Computed values

formula & space group & case & experimental value & method & result \\
\hline
Mg$_3$Se$_2$Te & #156 & +1.5% biaxial strain parallel to (0001) & - & GGA-PBEsol & calculated minimum direct band gap 1.667 eV \\
β′-ZnAg & - & - & volume = 15.72 Å³/atom (diffraction) & GGA-PBEsol & atomic volume 15 Å³/atom \\